magnesium antimonate [No. 162]; r²SCAN; volume 12 Å³ per atom [experiment: MgSb2O6 (P42/mnm): volume = 10.97 Å³/atom (diffraction)]